formula; space group; functional; volume per atom [Å³ per atom]; experimental value
Cl₈Cs₃MgRb₃; R-3m, no. 166; r²SCAN+rVV10; 38.0; -
GePd₂Sr; R-3m, no. 166; r2SCAN; 21.9; -
Ag₂F₄HNa; Fmm2, no. 42; r2SCAN; 14.3; -
CsTlY2Se4; P-6m2; r²SCAN+rVV10; 30.2; -
CsP₂S₃Se₄Y; C2, no. 5; r²SCAN+rVV10; 28.7; -
La₂O₂OsP₂Ru; P-4m2, no. 115; r2SCAN; 17.5; -
CoFe₂Sn; F-43m, no. 216; r2SCAN; 13.3; -
C₆H₁₀N₄O₄; P-1, no. 2; r²SCAN+rVV10; 8.9; volume = 9.47 Å³/atom (150 K, diffraction)
MgNiRuSc; F-43m, no. 216; r2SCAN; 15.1; -
Co₃NiPt₄; I4/mmm, no. 139; r2SCAN; 13.3; -
Ca₂Se₄SrY; P2/m, no. 10; r²SCAN+rVV10; 26.1; -
Cr₂Mn₃Ti; P4/mmm, no. 123; r2SCAN; 14.2; -
SrMgRh; Pnma; r2SCAN; 23.3; -
K3CrS4; Fmm2; r²SCAN+rVV10; 26.8; -
Ba3Zn2In3; Cmcm; r2SCAN; 32.1; -
Au₅InSb; P4/mmm, no. 123; r2SCAN; 20.3; -
Al₅CuY₆; Cmmm, no. 65; r2SCAN; 23.1; -
C₈H₁₈BrLiN₂O₄; Fdd2, no. 43; r²SCAN+rVV10; 9.4; -
CrF₆Y; C2/m, no. 12; r²SCAN+U+rVV10; 12.7; -
BaKPS₄; Pnma, no. 62; r²SCAN+rVV10; 27.4; volume = 28.05 Å³/atom (diffraction)
Sr5FeMo4O15; P1; r²SCAN+U; 12.7; -
AuCu₂Zn₈; Imm2, no. 44; r2SCAN; 14.1; -
AuBa₂Ge; P2₁/m, no. 11; r2SCAN; 33.8; -
CdF₉Rb₃Zn₂; P-3m1, no. 164; r2SCAN; 14.8; -